DFT results

When CuAu-ordered InGaP2 (P-4m2) (+1.5% uniaxial strain along [110]) is calculated with GW (G₀W₀@PBE), the calculated band gap is 1.62 eV. In the lab, unstrained InGaP2 (alloy, F-43m) shows a band gap of 1.9 eV (295 K). We ran PET-MAD-S 1.6+D3(BJ) (machine-learned potential) on monoclinic BiSbSe3 (Cm) and found that its formation energy is -0.37 eV per atom. When hexagonal PbGe2C (P-6m2) is calculated with DFT-PBE, the volume is 21.7 Å³ per atom. We ran CHGNet 0.3.0 (machine-learned potential) on Ta2O5 (Pmmn) (-0.5% biaxial strain in the (001) plane) and found that its volume is 14.0 Å³ per atom. When unstrained Ta2O5 (Pmmm) is measured, the volume is 12.73 Å³/atom (diffraction). We ran DFT-PBEsol on WMoN3F3 (Cm) and found that its density of states within about 0.2 eV of the Fermi level is 0.379 states/eV per atom. We ran PET-MAD-S 1.6 (machine-learned potential) on monoclinic Al2InScN4 (P2/m) and found that its volume is 10.0 Å³ per atom. We ran GFN1-xTB (tight binding) on orthorhombic VTi2C3 (Immm) and found that its lowest optical phonon at the zone centre (negative if imaginary) is 228.9 cm⁻¹. When a 2D form of Sn2TiS6 (+1.5% biaxial strain in its plane) is calculated with DFT-PBEsol, the calculated smallest direct gap is 0.946 eV. We ran DFT-PBEsol on orthorhombic Al2B2N3As (Amm2) and found that its density is 3.273 g/cm³, its mean distance to the nearest neighbour is 1.631 Å, its lattice constant a is 2.886 Å, its lattice constant b is 7.281 Å, its lattice constant c is 9.296 Å and its mean distance from the As site to its 2 nearest neighbours is 2.158 Å. We ran DFT (LDA) on rhombohedral HfBaGeCl (R3m) and found that its density of states within about 0.2 eV of the Fermi level is 0.627 states/eV per atom and its mean Fermi velocity is 3.440 10⁵ m/s. When monoclinic zirconium titanate (ZrTiO4) (C2/m) is calculated with DFT-PBEsol, the hole mass (harmonic mean over directions) is 2.622 m_e. When Ba6SiGeO10 (I-42m) (-1% biaxial strain in the (110) plane) is calculated with DFT-r2SCAN, the calculated smallest direct gap is 3.920 eV. When Au2In (P63/mmc) is calculated with DFT-PBE, the lattice constant a is 4.833 Å, the lattice constant c is 5.844 Å, the density is 14.29 g/cm³ and the mean distance to the nearest neighbour is 2.834 Å. We ran PET-OMat-S (machine-learned potential) on hexagonal Ag3Au3Sb2 (P-6m2) and found that its elastic constant C44 is 17.27 GPa. When a 2D form of gallium(II) telluride (GaTe) (+2.4% biaxial strain in its plane) is calculated with DFT-PBE, the electron affinity is 4.14 eV. When monoclinic CaBaSi4 (P2/m) (+2% uniaxial strain along [010], other dimensions held) is calculated with DFT-PBE, the mean distance to the nearest neighbour is 2.669 Å, the shortest distance from Si to its first shell of neighbours is 2.399 Å and the longest distance from Si to its first shell of neighbours is 2.490 Å.